Computed values

CdHgSTe (P3m1), +1.5% biaxial strain in the (11-20) plane by Stillinger-Weber (force field) → atomic volume 29.4 Å³/atom
URu3B2 (P6/mmm) by PET-OMat-S (machine-learned potential) → atomic volume 13.0 Å³/atom [observed: volume 12.81 Å³/atom (diffraction)]
orthorhombic NiW₃TaSi₇ (Pmm2) by GGA-PBEsol → atomic volume 15.0 Å³/atom
trigonal Fe₂NbSr₃O₉ (P-3m1) by GGA-PBEsol → atomic volume 11.6 Å³/atom
hexagonal W₂N₃ (P6₃/mmc), +1.2% axial strain in the [0001] direction by r2SCAN+D3(BJ) → atomic volume 11.2 Å³/atom
monoclinic Sb₂TeSeS (C2/m) by rev-vdW-DF2 → atomic volume 28.0 Å³/atom
orthorhombic Ni₄Hf₃Si₄ (Immm) by vdW-DF2 → atomic volume 14.9 Å³/atom
triclinic C₆H₁₄AgN₄O₁₂ (P-1) by r2SCAN+D3(BJ) → atomic volume 9.1 Å³/atom
tetragonal CdLiRbSe₂ (I-4m2) by LDA → atomic volume 24.8 Å³/atom
NiLi2Mn2O6 (R3) by GGA-PBEsol → atomic volume 9.2 Å³/atom [observed: NiLi2Mn2O6 (Cmce): volume 9.74 Å³/atom (diffraction)]
Mg3N2 (P-3m1), +1.5% biaxial strain in the (11-20) plane by HSE06 → atomic volume 11.6 Å³/atom
monoclinic C₇H₆N₂ (P2₁), at p = 1.5 GPa by HSE06+D3 → atomic volume 8.7 Å³/atom [observed: C7H6N2 (P21) at ambient pressure: volume 9.55 Å³/atom (110 K, diffraction)]
monoclinic C₅H₅NO₃S (P2₁/c), at p = 2 GPa by PET-OMat-S+D3(BJ) (machine-learned potential) → atomic volume 8.8 Å³/atom [observed: C5H5NO3S (P21/c) at ambient pressure: volume 10.26 Å³/atom (298 K, diffraction)]
orthorhombic CuIr₂Zr₃ (Cmmm), -3% axial strain in the [001] direction by PET-OMAD-S (machine-learned potential) → atomic volume 17.2 Å³/atom
trigonal Mg₂HgS₂Te (P3m1), +1% axial strain in the [0001] direction by LDA → atomic volume 26.2 Å³/atom
orthorhombic NiFe₃ (Cmmm) by r²SCAN → atomic volume 11.5 Å³/atom
orthorhombic CBr₃F (Pnma) by PBEsol+D3(BJ) → atomic volume 23.3 Å³/atom
HfFe2 (Fd-3m) by r²SCAN → atomic volume 14.4 Å³/atom
BaMgAgGa (R3m), +1.2% uniaxial strain along [0001] by PET-OMAD-S (machine-learned potential) → atomic volume 27.8 Å³/atom
cubic TaYMgSrO₆ (F-43m) by vdW-DF-cx → atomic volume 12.3 Å³/atom
cubic ErOH (F-43m) by MACE-MPA-0 (machine-learned potential) → atomic volume 11.4 Å³/atom
Mn4P3 (C2/m) by GGA-PBEsol (remark: doubtful: the run may have ended in a false, metastable or unconverged electronic or spin state) → atomic volume 11.5 Å³/atom
trigonal Mo₃WS₇Te (P3m1) by rev-vdW-DF2 → atomic volume 18.7 Å³/atom
orthorhombic Al₄Cu₂Rh (Cmmm) by HSEsol → atomic volume 14.1 Å³/atom
orthorhombic K₂SI₃Br₃ (Fmm2), +0.8% isotropic strain within the (001) plane by LDA → atomic volume 30.5 Å³/atom
rhombohedral Bi₃SbSTe₅ (R3m) by PET-OMat-S+D3(BJ) (machine-learned potential) → atomic volume 31.9 Å³/atom
trigonal Al₄CuAg₂Ir (P3m1), +1.5% isotropic strain within the (0001) plane by r²SCAN → atomic volume 16.0 Å³/atom
trigonal Ta₄V₂C₃N₃ (P3m1) by LDA → atomic volume 10.1 Å³/atom
tetragonal ZrFeMnGe₂ (I-4m2), +2% isotropic strain within the (110) plane by CHGNet 0.3.0 (machine-learned potential) → atomic volume 15.6 Å³/atom
Sc2Pt6B (Fm-3m) by optB88-vdW → atomic volume 15.6 Å³/atom
tetragonal TaScSr₂O₆ (P4/mmm) by SevenNet-0+D3(BJ) (machine-learned potential) → atomic volume 13.4 Å³/atom
orthorhombic Ga₄PAsSb₂ (Amm2), at p = 0.5 GPa by WC → atomic volume 25.1 Å³/atom